DFT results

formula & symmetry & system & expt. & functional & theoretical band gap [eV] \\
\hline
red bronze KMo₃O₉ & - & structure from r2SCAN relaxation & - & HSE06 with spin-orbit coupling & 1.03 \\
rock-salt SrTe & - & geometry from r2SCAN plus rVV10 nonlocal correlation & smallest direct gap = 3.6 eV (optical spectroscopy) & DD-r2SCANH with spin-orbit coupling & 2.74 \\
antifluorite K₂Te & - & geometry from r2SCAN plus rVV10 nonlocal correlation & - & G₀W₀@HSE06 & 4.21 \\
InF3 & R-3c & - & band gap = 8.2 eV & PBE0 & 7.08 \\
Na2 O2 & P-62m & - & - & optB88-vdW & 1.83 \\
defect chalcopyrite ZnGa₂S₄ & - & structure from r2SCAN relaxation & - & G₀W₀@r2SCAN, plus r2SCAN's shift by spin-orbit coupling & 3.96 \\
α-Ge & - & - & - & OFR2 & 0.26 \\
monazite LaPO₄ & - & structure from r2SCAN relaxation & optical gap = 8.0 eV (host exciton creation energy near 10 K) & G₀W₀@r2SCAN, plus r2SCAN's shift by spin-orbit coupling & 9.05 \\
rock-salt AgBr & Fm-3m & structure from r2SCAN relaxation & band gap = 2.7 eV (rock-salt) & r2SCAN0 & 3.11 \\
half-Heusler YPtSb & - & - & band gap = 0.16 eV (high-temperature resistivity) & DFT-HSE06 & 0.87 \\
BaAg2SnS4 & I222 & - & band gap = 1.88 eV (orthorhombic, single crystal) & B3LYP & 1.85 \\
rock-salt LiBr & Fm-3m & on the r2SCAN structure & band gap = 7.6 eV (NaCl structure) & LC-ωPBE & 11.27 \\